Simulation summary

| Compound | Symmetry | Method | Volume per atom [Å³/atom] | expt. |
|---|---|---|---|---|
| chromium orthoniobate (CrNbO₄) | I4₁md, #109 | MACE-MPA-0 (machine-learned potential) | 11 | - |
| In₄Si₃GeO₁₄ | R3̄m, #166 | GGA-PBE | 10 | - |
| Co2PtNi4 | C2/m | GGA-PBE | 12 | - |
| SnSi11 | Pmm2 | PET-MAD-S 1.6 (machine-learned potential) | 21 | - |
| neodymium oxytelluride (Nd₂O₂Te) | I4/mmm, #139 | GGA-PBEsol | 20 | volume 20.75 Å³/atom (diffraction) |
| iron sesquisulfide (Fe₂S₃) | R3̄c, #167 | GGA-PBE | 14 | - |
| Cu₃Al₄ | C2/m, #12 | r²SCAN | 14 | - |
| Hf₃Zr₃N₆S₂O | Cm, #8 | r²SCAN | 14 | - |